First-principles data

r²SCAN+SOC gives AlZn₃ (space group P6₃/mmc) a volume per atom of 14.9 A^3/atom.

vdW-DF3-opt1 gives ordered CdS₀.₂Se₀.₆Te₀.₂ (space group R3m) a volume per atom of 29.0 A^3/atom.

r²SCAN+SOC predicts that L12 InPt₃ (+1.2% uniaxial deformation along [001]) has a volume per atom of 16.2 A^3/atom. Measurements on unstrained InPt3 (Pm-3m) find a volume of 15.86 Å³/atom (diffraction).

AM05 gives InNiZr₂ (space group P4/mmm) a volume per atom of 18.4 A^3/atom.

N12 predicts that ordered PbMgSe₀.₅S₀.₅Te (space group Pm) has a volume per atom of 26.5 A^3/atom.

HSE predicts that ordered Mo₀.₇₅W₀.₂₅O₃ (space group P4) has a volume per atom of 13.9 A^3/atom.

TM predicts that HfSeH2 (space group R3m) has a volume per atom of 11.7 A^3/atom.

r²SCAN+D4 predicts that ordered ZnGa₀.₅Al₁.₅O₄ (space group R3̄m) (+2.4% equibiaxial strain in (0001)) has a volume per atom of 9.9 A^3/atom.

SevenNet-l3i5 (machine-learned potential) predicts that TiTaNi (space group Fmmm) has a volume per atom of 15.2 A^3/atom.

SevenNet-l3i5 (machine-learned potential) predicts that Ca₃SeC₃ (space group P6̄m2) (-0.75% uniaxial deformation along [0001]) has a volume per atom of 19.1 A^3/atom.

GGA-PBEsol predicts that PbMgSeS (space group P1) (remark: doubtful: it relaxed to a cell whose proportions differ from the given one's by over 8%) has a volume per atom of 24.9 A^3/atom.

r²SCAN gives Ga₃Y₄Mg (space group P4/mmm) a volume per atom of 23.5 A^3/atom.

PET-OMat-S (machine-learned potential) gives AgAlSe2 (space group R-3m) a volume per atom of 23.9 A^3/atom. Measurements on AgAlSe2 (I-42d) find a volume of 23.83 Å³/atom (diffraction).

r²SCAN+rVV10 predicts that CsRbSn2O3 (space group R-3m) (at 1.5 GPa) has a volume per atom of 23.1 A^3/atom.

r²SCAN predicts that ordered Mg₀.₅Zn₀.₅Se (space group I4̄2d) has a volume per atom of 24.4 A^3/atom.

r²SCAN+D4 gives BiGa₂AsO₈ (space group Cmmm) a volume per atom of 10.5 A^3/atom.

r²SCAN gives ordered Ba₀.₅Ca₀.₅I₂ (space group Cmmm) a volume per atom of 49.6 A^3/atom.

r²SCAN+D3(BJ)-ATM predicts that Cd₃BeSe₂Te₂ (space group Fmm2) has a volume per atom of 28.0 A^3/atom.

AM05 predicts that diamond (C) (-1% uniaxial deformation along [110]) has a volume per atom of 5.6 A^3/atom. In experiments on unstrained C (Fd-3m), the volume is 5.67 Å³/atom (313 K, diffraction).

GGA-PBEsol gives PdLaAs (space group I4₁md) a volume per atom of 22.0 A^3/atom.

r²SCAN+rVV10 gives MoTiW₂S₈ (space group Pmm2) a volume per atom of 18.3 A^3/atom.

r²SCAN+rVV10 gives Al₃AsSb₂ (space group I4̄m2) (-1.5% uniaxial deformation along [001]) a volume per atom of 26.9 A^3/atom.

HSE gives ZnSrTeO₅ (space group C2/c) a volume per atom of 13.7 A^3/atom.

r²SCAN gives CuAuLaCa (space group F4̄3m) a volume per atom of 24.3 A^3/atom.